DFT results

Calculations on Pb3Se4 (P2) with r²SCAN+rVV10 yield a volume of 28.8 Å³/atom. With r²SCAN+rVV10, we obtain for K2Ag4S3 (C2/m) a volume of 22.3 Å³/atom. As measured, K2Ag4S3 (C2/m) has a volume of 22.82 Å³/atom (diffraction). With r²SCAN+rVV10, we obtain for GeIrF8 (Pc) a volume of 12.0 Å³/atom. Calculations on AgCu2SbO4 (C2/c) with r²SCAN+rVV10 yield a volume of 13.9 Å³/atom. With DFT-r2SCAN, we obtain for V5Ru2Pt3 (P2/m) a volume of 14.0 Å³/atom. With DFT-r2SCAN, we obtain for TiRu2 (P-3m1) a volume of 14.3 Å³/atom. With r²SCAN+rVV10, we obtain for GaTiAsO6 (Pnc2) a volume of 9.6 Å³/atom. With r²SCAN+rVV10, we obtain for Bi2CuAlS5 (Pnma) a volume of 22.5 Å³/atom. Calculations on Ni2Pd2Pt (I4/mmm) with DFT-r2SCAN yield a volume of 13.4 Å³/atom. Calculations on Sc2In (P63/mmc) with DFT-r2SCAN yield a volume of 23.0 Å³/atom. Calculations on BaCaCl4F16 (P422) with r²SCAN+rVV10 yield a volume of 16.6 Å³/atom. Calculations on SrOs2O6 (P-31m) with DFT-r2SCAN yield a volume of 14.0 Å³/atom. With DFT-r2SCAN, we obtain for Sr2C (Fm-3m) a volume of 25.3 Å³/atom. Calculations on InGe14As (F-43m) with DFT-r2SCAN yield a volume of 23.8 Å³/atom. With r²SCAN+U+rVV10, we obtain for potassium manganese trichloride (Pnma) a volume of 24.3 Å³/atom. With r²SCAN+U, we obtain for OsVO4 (I41md) a volume of 10.3 Å³/atom.